NiSiAs (F-43m) was studied in DFT (PBEsol), where its N(E) within ~0.2 eV of EF equals 0.584 states/eV per atom and its average band velocity magnitude at EF equals 5.801 10⁵ m/s.
Within HSE06 hybrid DFT, the cadmium zinc oxide CdZn3O4 (Pm) (+3% biaxial strain in the (001) plane) is found to have a computed band gap of 1.75 eV. As measured, CdZn3O4 (alloy, P63mc) has a band gap of 2.46 eV (film, near-band-edge luminescence).